DFT results

According to r²SCAN, monoclinic Na₂Zn₃F₈ (#12) has a Pugh's ratio B/G of 2.74, a longitudinal wave velocity of 4.61 km/s, a S-wave velocity VS of 2.28 km/s, an average sound speed v_avg of 2.56 km/s, a Debye temperature TD of 325 K and a κph,min of 0.93 W/mK.
At the r²SCAN level, Zn3BeO4 (Pmn21) shows a Pugh's ratio B/G of 2.74, a longitudinal wave velocity of 6.74 km/s, a S-wave velocity VS of 3.34 km/s, an average sound speed v_avg of 3.75 km/s, a Debye temperature TD of 513 K and a κph,min of 1.6 W/mK.
According to r²SCAN, tetragonal ZrCoNi₂ (#123) (remark: metallic, and in good metals electrons carry most of the heat) has a Pugh's ratio B/G of 1.91, a longitudinal wave velocity of 5.94 km/s, a S-wave velocity VS of 3.30 km/s, an average sound speed v_avg of 3.67 km/s, a Debye temperature TD of 467 K and a κph,min of 1.3 W/mK.
According to r²SCAN, Dy2Sn2O7 (Fd-3m) has a Pugh's ratio B/G of 1.83, a longitudinal wave velocity of 6.41 km/s, a S-wave velocity VS of 3.61 km/s, an average sound speed v_avg of 4.01 km/s, a Debye temperature TD of 512 K and a κph,min of 1.4 W/mK.
At the r²SCAN level, monoclinic Ca₂Ag₃Ga₂ (#12) (remark: metallic, and in good metals electrons carry most of the heat) shows a Pugh's ratio B/G of 2.37, a longitudinal wave velocity of 3.88 km/s, a S-wave velocity VS of 2.02 km/s, an average sound speed v_avg of 2.26 km/s, a Debye temperature TD of 242 K and a κph,min of 0.57 W/mK.
At the r²SCAN level, tetragonal Sr₄CaFe₂O₆S₂ (#115) shows a Pugh's ratio B/G of 2.24, a longitudinal wave velocity of 5.62 km/s, a S-wave velocity VS of 2.97 km/s, an average sound speed v_avg of 3.32 km/s, a Debye temperature TD of 385 K and a κph,min of 0.98 W/mK.
According to r²SCAN, Ni5Si (Cmmm) (remark: metallic, and in good metals electrons carry most of the heat) has a Pugh's ratio B/G of 2.31, a longitudinal wave velocity of 6.49 km/s, a S-wave velocity VS of 3.40 km/s, an average sound speed v_avg of 3.80 km/s, a Debye temperature TD of 518 K and a κph,min of 1.5 W/mK.
Measurements on LaIr3Ga2 (P6/mmm) find a Debye temperature of 331 K (hexagonal CeCo3B2-type, ceramic, calorimetric, relaxation heat capacity). At the r²SCAN level, hexagonal LaIr₃Ga₂ (#191) (remark: metallic, and in good metals electrons carry most of the heat) shows a Pugh's ratio B/G of 2.01, a longitudinal wave velocity of 4.77 km/s, a S-wave velocity VS of 2.61 km/s, an average sound speed v_avg of 2.91 km/s, a Debye temperature TD of 332 K and a κph,min of 0.82 W/mK.
At the r²SCAN level, orthorhombic ZnSc₆S₄ (#63) (remark: metallic, and in good metals electrons carry most of the heat) shows a Pugh's ratio B/G of 1.77, a longitudinal wave velocity of 6.65 km/s, a S-wave velocity VS of 3.78 km/s, an average sound speed v_avg of 4.20 km/s, a Debye temperature TD of 470 K and a κph,min of 1.1 W/mK.
According to r²SCAN, orthorhombic V₄SiC₂ (#63) (remark: metallic, and in good metals electrons carry most of the heat) has a Pugh's ratio B/G of 1.91, a longitudinal wave velocity of 8.58 km/s, a S-wave velocity VS of 4.77 km/s, an average sound speed v_avg of 5.31 km/s, a Debye temperature TD of 714 K and a κph,min of 2.1 W/mK.
According to r²SCAN+rVV10, rhombohedral La₂TeI₂ (#166) (remark: metallic, and in good metals electrons carry most of the heat) has a Pugh's ratio B/G of 2.55, a longitudinal wave velocity of 2.45 km/s, a S-wave velocity VS of 1.24 km/s, an average sound speed v_avg of 1.39 km/s, a Debye temperature TD of 123 K and a κph,min of 0.24 W/mK.
According to r²SCAN+rVV10, monoclinic SeS (#5) has a Pugh's ratio B/G of 1.70, a longitudinal wave velocity of 2.39 km/s, a S-wave velocity VS of 1.37 km/s, an average sound speed v_avg of 1.52 km/s, a Debye temperature TD of 151 K and a κph,min of 0.32 W/mK.
At the r²SCAN+rVV10 level, monoclinic C₉H₆CoN₈O₂ (#5) shows a Pugh's ratio B/G of 2.48, a longitudinal wave velocity of 4.86 km/s, a S-wave velocity VS of 2.49 km/s, an average sound speed v_avg of 2.79 km/s, a Debye temperature TD of 380 K and a κph,min of 1.1 W/mK.
At the r²SCAN+U level, SrVO3 (P21/m) shows a Pugh's ratio B/G of 2.03, a longitudinal wave velocity of 5.87 km/s, a S-wave velocity VS of 3.20 km/s, an average sound speed v_avg of 3.57 km/s, a Debye temperature TD of 430 K and a κph,min of 1.1 W/mK.
At the r²SCAN+U level, weberite-type Ag₂NiAlF₇ shows a Pugh's ratio B/G of 2.92, a longitudinal wave velocity of 4.93 km/s, a S-wave velocity VS of 2.39 km/s, an average sound speed v_avg of 2.68 km/s, a Debye temperature TD of 345 K and a κph,min of 1.0 W/mK.
According to r²SCAN, tetragonal Zr₈Rh₃Ag (#123) (remark: metallic, and in good metals electrons carry most of the heat) has a Pugh's ratio B/G of 2.55, a longitudinal wave velocity of 4.98 km/s, a S-wave velocity VS of 2.53 km/s, an average sound speed v_avg of 2.83 km/s, a Debye temperature TD of 312 K and a κph,min of 0.76 W/mK.
At the r²SCAN level, orthorhombic Ca₅YMg₆ (#71) (remark: metallic, and in good metals electrons carry most of the heat) shows a Pugh's ratio B/G of 1.63, a longitudinal wave velocity of 5.19 km/s, a S-wave velocity VS of 3.02 km/s, an average sound speed v_avg of 3.35 km/s, a Debye temperature TD of 318 K and a κph,min of 0.64 W/mK.
At the r²SCAN level, tetragonal LaMgSi (#139) (remark: metallic, and in good metals electrons carry most of the heat) shows a Pugh's ratio B/G of 1.38, a longitudinal wave velocity of 5.19 km/s, a S-wave velocity VS of 3.15 km/s, an average sound speed v_avg of 3.48 km/s, a Debye temperature TD of 355 K and a κph,min of 0.75 W/mK.
According to r²SCAN, monoclinic Hf₂(PO₄)₂(SO₄) (#9) has a Pugh's ratio B/G of 2.21, a longitudinal wave velocity of 5.50 km/s, a S-wave velocity VS of 2.92 km/s, an average sound speed v_avg of 3.27 km/s, a Debye temperature TD of 393 K and a κph,min of 1.0 W/mK.
At the r²SCAN+rVV10 level, trigonal Rb₂KRhCl₆ (#164) shows a Pugh's ratio B/G of 1.52, a longitudinal wave velocity of 2.80 km/s, a S-wave velocity VS of 1.66 km/s, an average sound speed v_avg of 1.84 km/s, a Debye temperature TD of 173 K and a κph,min of 0.34 W/mK.
At the r²SCAN level, tetragonal Ru₂NbGe (#139) (remark: metallic, and in good metals electrons carry most of the heat) shows a Pugh's ratio B/G of 3.02, a longitudinal wave velocity of 5.89 km/s, a S-wave velocity VS of 2.82 km/s, an average sound speed v_avg of 3.18 km/s, a Debye temperature TD of 386 K and a κph,min of 1.1 W/mK.
According to r²SCAN, TiFeNi2 (P4/mmm) (remark: metallic, and in good metals electrons carry most of the heat) has a Pugh's ratio B/G of 1.93, a longitudinal wave velocity of 6.35 km/s, a S-wave velocity VS of 3.52 km/s, an average sound speed v_avg of 3.92 km/s, a Debye temperature TD of 513 K and a κph,min of 1.4 W/mK.
According to r²SCAN, monoclinic AgRu(PO₄)₂ (#12) has a Pugh's ratio B/G of 1.60, a longitudinal wave velocity of 4.64 km/s, a S-wave velocity VS of 2.71 km/s, an average sound speed v_avg of 3.01 km/s, a Debye temperature TD of 385 K and a κph,min of 1.0 W/mK.
According to r²SCAN, cubic DyNi₄Au (#216) (remark: metallic, and in good metals electrons carry most of the heat) has a Pugh's ratio B/G of 2.25, a longitudinal wave velocity of 4.66 km/s, a S-wave velocity VS of 2.46 km/s, an average sound speed v_avg of 2.75 km/s, a Debye temperature TD of 342 K and a κph,min of 0.93 W/mK.
At the r²SCAN+rVV10 level, orthorhombic Ba₂ZnSb (#38) (remark: metallic, and in good metals electrons carry most of the heat) shows a Pugh's ratio B/G of 1.75, a longitudinal wave velocity of 3.12 km/s, a S-wave velocity VS of 1.78 km/s, an average sound speed v_avg of 1.98 km/s, a Debye temperature TD of 177 K and a κph,min of 0.34 W/mK.
According to r²SCAN, orthorhombic Sc₆Pb₅ (#72) (remark: metallic, and in good metals electrons carry most of the heat) has a Pugh's ratio B/G of 1.72, a longitudinal wave velocity of 3.89 km/s, a S-wave velocity VS of 2.23 km/s, an average sound speed v_avg of 2.47 km/s, a Debye temperature TD of 253 K and a κph,min of 0.55 W/mK.
At the r²SCAN level, tetragonal La₅Si₂Sb (#140) (remark: metallic, and in good metals electrons carry most of the heat) shows a Pugh's ratio B/G of 2.09, a longitudinal wave velocity of 3.77 km/s, a S-wave velocity VS of 2.04 km/s, an average sound speed v_avg of 2.27 km/s, a Debye temperature TD of 217 K and a κph,min of 0.45 W/mK.
According to r²SCAN, Mn4Co2GeSi (P-4m2) (remark: metallic, and in good metals electrons carry most of the heat) has a Pugh's ratio B/G of 1.67, a longitudinal wave velocity of 5.69 km/s, a S-wave velocity VS of 3.28 km/s, an average sound speed v_avg of 3.64 km/s, a Debye temperature TD of 474 K and a κph,min of 1.3 W/mK.
At the r²SCAN level, IrPtGe6S2 (P-1) (remark: metallic, and in good metals electrons carry most of the heat) shows a Pugh's ratio B/G of 2.24, a longitudinal wave velocity of 4.63 km/s, a S-wave velocity VS of 2.45 km/s, an average sound speed v_avg of 2.74 km/s, a Debye temperature TD of 304 K and a κph,min of 0.74 W/mK.
According to r²SCAN, orthorhombic HfZn₂Ga₂ (#63) (remark: metallic, and in good metals electrons carry most of the heat) has a Pugh's ratio B/G of 1.56, a longitudinal wave velocity of 4.69 km/s, a S-wave velocity VS of 2.76 km/s, an average sound speed v_avg of 3.06 km/s, a Debye temperature TD of 361 K and a κph,min of 0.89 W/mK.
At the r²SCAN level, tetragonal ZrPt₉Sn₂ (#123) (remark: metallic, and in good metals electrons carry most of the heat) shows a Pugh's ratio B/G of 3.05, a longitudinal wave velocity of 4.27 km/s, a S-wave velocity VS of 2.04 km/s, an average sound speed v_avg of 2.29 km/s, a Debye temperature TD of 269 K and a κph,min of 0.72 W/mK.
According to r²SCAN, orthorhombic ZrIrGa₂ (#63) (remark: metallic, and in good metals electrons carry most of the heat) has a Pugh's ratio B/G of 2.49, a longitudinal wave velocity of 4.84 km/s, a S-wave velocity VS of 2.48 km/s, an average sound speed v_avg of 2.78 km/s, a Debye temperature TD of 324 K and a κph,min of 0.84 W/mK.